First-principles data

* ordered K0.8Na0.2Cl in C2/m, +1% biaxial strain in the (001) plane: DFT (PBE) volume 30.5 Å³/atom
* 1T-SnSe2 in P-3m1, +2% biaxial strain in the (0001) plane: vdW-DF volume 31.0 Å³/atom; vs experiment: unstrained SnSe2 (P-3m1): volume 25.74 Å³/atom (diffraction)